First-principles data

In2AlAsSb2 (P3m1), Si substituting for In (next to 4 Sb), 25% Si
functional: r2SCAN meta-GGA
remark: doubtful
density of states within about 0.4 eV of the Fermi energy: 0.163 states/eV per atom

AlGa3In2N6 (P3m1, trigonal), neutral Va_N center (site 3 of 6), pure-element reservoirs, 48-atom supercell
functional: RPBE
remark: doubtful: it includes the strain energy of another functional's geometry
E_form: 1.97 eV

NaMnO2 (P2/c), Pb substituting for Na, 1 in 8
functional: r2SCAN+rVV10
remark: doubtful: the moment doesn't fit the electron count, so bands are partly filled on this k-mesh
net spin magnetisation per cell: 0.556 μ_B
maximum local spin moment: 3.961 μ_B

Li3PSeS3 (Cm)
functional: DFT (PBE)
mean nearest-neighbour distance of S: 2.072 Å
mean nearest-neighbour distance of Se: 2.234 Å

CuS2Sc (P3m1, trigonal)
functional: DFT (PBEsol)
theoretical widest DOS gap near the Fermi level EF: 0.883 eV
theoretical energy gap between occupied and unoccupied states: 0.883 eV
experiment: band gap 2.05 eV (powder, diffuse reflection spectroscopy)

HfNi2O6Ti (R3, rhombohedral)
functional: DFT (PBE)
remark: doubtful
a-axis length: 5.208 Å
c-axis lattice parameter: 13.88 Å

CaCO (I4mm), (100) surface, 3.6 Å film
functional: DFT (PBE)
density of states within about 0.2 eV of the Fermi energy: 0.312 states/eV per atom

BiSbTe3 (P21/m, monoclinic), nanosheet, 2-layer
functional: PBE+D3(BJ)
hole conductivity effective mass (directional harmonic mean): 0.201 m₀

BeFeNiSi (F-43m, cubic)
functional: WC
density of states within about 0.2 eV of the Fermi energy: 0.489 states/eV per atom
⟨vF⟩: 2.943 10⁵ m/s

CaO6Pb2Sr (I-42m, tetragonal)
functional: DFT (PBEsol)
theoretical electronic band gap: 0.22 eV

distorted 1T-NbTe2(010), 7.2 Å thick
functional: rev-vdW-DF2
density of states within about 0.2 eV of the Fermi energy: 0.579 states/eV per atom

ReTe2 (Pa-3, cubic), Bi_Te center, 6.25% Bi-doped
functional: DFT (PBEsol)
density of states within about 0.4 eV of the Fermi energy: 1.009 states/eV per atom

InGa5Al2P6Sb2 (Fmm2)
functional: PET-OMat-S (machine-learned potential)
volume per atom: 23.6 Å^3/atom

Hf2Se3Te3Zr (Cm, monoclinic), As_Te center (next to 3 Hf), 16.7% As-doped
functional: PBE+D3(BJ)
a-axis length: 14.23 Å
unit-cell parameter b: 3.773 Å
c-axis lattice parameter: 9.040 Å
mean distance between the dopant and its 3 nearest neighbours: 2.650 Å
ΔV/V (per-atom volumes): -3.388 %

PtSnTe4(100) (C2/m, monoclinic), 16.4 Å thick
functional: DFT (PBEsol)
density of states within about 0.2 eV of the Fermi energy: 0.415 states/eV per atom

GaInSeTe (R3m, rhombohedral), nanosheet, 2-layer
functional: r2SCAN+rVV10
remark: doubtful
valence band maximum below the vacuum level: 5.10 eV

CoIrNiSi6 (I4mm, tetragonal)
functional: DFT (PBE)
a-axis length: 3.864 Å
c-axis lattice parameter: 16.77 Å
mass per unit volume: 6.346 g/cc
mean nearest-neighbour distance: 2.353 Å
minimum distance between any two atoms: 2.316 Å

AsBiSiZn (R3m, rhombohedral)
functional: WC
density of states within about 0.2 eV of the Fermi energy: 0.056 states/eV per atom

r-BN, neutral O_i center, 50-site supercell, μ_N at the N-rich limit
functional: rVV10
E_form: 1.57 eV

AlN(10-10), 10.8 Å thick
functional: PBE+D3
electron affinity χ: 3.01 eV
experiment: AlN (wurtzite, P63mc): electron affinity 1.9 eV (298 K)

GaInSSe, neutral Va_S center in a sheet, pure-element reservoirs, 36-atom supercell
functional: r2SCAN meta-GGA
E_form: 2.42 eV

Al5AsSb4 (R3m), (11-20) surface, 4.3 Å film
functional: DFT (PBEsol)
electron affinity χ: 3.80 eV

CHfNZr(11-20) (P3m1, trigonal), 4.8 Å thick
functional: DFT (PBEsol)
surface energy σ: 3.09 J/m²

MoSTe (R3m, rhombohedral), nanosheet, 2-layer
functional: r2SCAN+D3(BJ)
mean nearest-neighbour distance: 2.520 Å
thickness between the outermost atoms: 9.930 Å
average spacing between adjacent layers: 6.576 Å

PbSi(11-20) (P63mc, hexagonal), 6.6 Å thick
functional: DFT-LDA
remark: doubtful
density of states within about 0.2 eV of the Fermi energy: 0.492 states/eV per atom

Al3GaGe4Sr4 (P-6m2, hexagonal)
functional: r2SCAN meta-GGA
remark: doubtful: the k-mesh, or the interpolation on it, may be too coarse
a-axis length: 8.584 Å
c-axis lattice parameter: 4.762 Å
mean bond length at the Al site for 3-fold coordination: 2.477 Å
mean bond length at the Ga site for 3-fold coordination: 2.480 Å

Ga4S2SeTe (P3m1, trigonal), neutral H_i center, pure-element reservoirs, 32-atom supercell
functional: MACE-MPA-0+D3(BJ) (machine-learned potential)
E_form: 0.76 eV

beta-CrPO4 (Cmcm), Sn substituting for P, 25% Sn
functional: r2SCAN meta-GGA
remark: not the ground state
a-axis length: 5.292 Å
unit-cell parameter b: 7.974 Å
c-axis lattice parameter: 6.111 Å
mean distance between the dopant and its 4 nearest neighbours: 1.915 Å
ΔV/V (per-atom volumes): 4.394 %

HfO4Sn(010) (Cmmm, orthorhombic), 10.2 Å thick
functional: DFT-LDA
remark: doubtful: it includes the strain energy of another functional's geometry
surface energy σ: 1.56 J/m²

O4RuW(100) (Cmmm, orthorhombic), 6.8 Å thick
functional: PET-MAD-S 1.6 (machine-learned potential)
surface energy σ: 1.37 J/m²

GeN2OSi(100) (P21, monoclinic), 14.3 Å thick
functional: r2SCAN meta-GGA
valence band maximum below the vacuum level: 6.99 eV

BCLa(100) (I4mm, tetragonal), 9.9 Å thick
functional: r2SCAN meta-GGA
mean nearest-neighbour distance: 1.804 Å
distance between the top and bottom atomic planes of the slab: 7.702 Å
minimum distance between any two atoms: 1.386 Å